First-principles data

vacancy-ordered double perovskite Rb$_2$PtI$_6$ by DFT (PBEsol) -> V/N 38.4 Å3/atom; vs experiment: volume = 39.20 Å³/atom (diffraction)